DFT results

monoclinic Ni6Mn5Fe (C2/m) | HSE06 (remark: doubtful: it relaxed to a cell whose proportions differ from the given one's by over 8%) | cell volume per atom 13.0 Å^3/atom
orthorhombic CrCo5 (Cmmm) | PBEsol (remark: doubtful) | cell volume per atom 10.3 Å^3/atom
monoclinic Pd3Zn8 (C2/m) | HISS | cell volume per atom 14.2 Å^3/atom
monoclinic In5GaN5As (Cm), biaxially strained by -2% in the (001) plane | GFN1-xTB (tight binding) | cell volume per atom 17.3 Å^3/atom
In4N3P (Cc) | r²SCAN | cell volume per atom 17.8 Å^3/atom
hexagonal WTiS4 (P-6m2) | LDA | cell volume per atom 17.3 Å^3/atom
Pd2Li13 (P-1) | PBEsol | cell volume per atom 16.9 Å^3/atom
6H-SiC (P63mc), started as P63mc (form 2) | PBEsol | cell volume per atom 10.4 Å^3/atom; vs measured: volume 10.36 Å³/atom (6-layer polytype, diffraction)
trigonal ZrSiC2 (P3m1) | PBEsol | cell volume per atom 13.2 Å^3/atom
trigonal WTi2SiC4 (P3m1) | r²SCAN | cell volume per atom 12.4 Å^3/atom
rock-salt ZnTe (Fm-3m) | HSE06 | cell volume per atom 23.6 Å^3/atom; vs measured: ZnTe (F-43m): volume 28.08 Å³/atom (diffraction)
hexagonal close-packed Ru, biaxially strained by +1.6% in the (0001) plane | GFN1-xTB (tight binding) | cell volume per atom 14.4 Å^3/atom; vs measured: unstrained Ru (P63/mmc): volume 13.55 Å³/atom (diffraction)
rhombohedral Ta3Co3Al2 (R32) | r²SCAN | cell volume per atom 14.1 Å^3/atom
monoclinic In2Ga2Al2SbN5 (C2) | PBEsol | cell volume per atom 14.6 Å^3/atom
orthorhombic RbFe2F5 (Imma) | PBE+U | cell volume per atom 16.7 Å^3/atom
Ti3TaTl2C2 (P3m1) | PBEsol | cell volume per atom 15.0 Å^3/atom
monoclinic Rb3KCa2Pb2 (Pm) | PET-OMAD-S (machine-learned potential) | cell volume per atom 49.2 Å^3/atom
monoclinic In3AlN3As (Pm), biaxially strained by +2.4% in the (100) plane | PBEsol | cell volume per atom 17.3 Å^3/atom
monoclinic MgCdZn4O6 (Cm) | MACE-MPA-0 (machine-learned potential) | cell volume per atom 13.0 Å^3/atom
orthorhombic LiAgIn2Se4 (Ama2) | r²SCAN | cell volume per atom 27.4 Å^3/atom
tetragonal FeNi6Ge (P4/mmm), uniaxial strain ε = +1.6% along [001] | PBEsol | cell volume per atom 10.9 Å^3/atom
rhombohedral CuMoF6 (R-3) | CHGNet 0.3.0 (machine-learned potential) | cell volume per atom 13.7 Å^3/atom
monoclinic Rb3NaAu2P2 (Pm) | PET-MAD-S 1.6 (machine-learned potential) | cell volume per atom 29.3 Å^3/atom
NiCu6 (C2/m), -0.75% uniaxial strain along [010] | SevenNet-l3i5 (machine-learned potential) | cell volume per atom 11.6 Å^3/atom
cubic La3Au3Bi4 (I-43d) | PET-OMat-S (machine-learned potential) | cell volume per atom 28.4 Å^3/atom
Co2NiCu (P21/m), +1.5% uniaxial strain along [100] | r²SCAN | cell volume per atom 11.0 Å^3/atom
cubic Pt3O4 (Pm-3n), uniaxial strain ε = -1% along [001] | SevenNet-l3i5 (machine-learned potential) | cell volume per atom 13.0 Å^3/atom
C5H6N2O5 (P-1), at 2 GPa | r2SCAN+D3(BJ) | cell volume per atom 8.1 Å^3/atom; vs measured: C5H6N2O5 (P-1) at ambient pressure: volume 9.51 Å³/atom (298 K, diffraction)
1T-SiTe2 | rVV10 | cell volume per atom 28.7 Å^3/atom
cubic Pd2CuSn (Fm-3m) | PBEsol | cell volume per atom 15.1 Å^3/atom
rhombohedral Ba2TlNbO6 (R-3) | r²SCAN | cell volume per atom 15.0 Å^3/atom
hexagonal Ru9Pt (P-6m2) | GFN1-xTB (tight binding) | cell volume per atom 14.6 Å^3/atom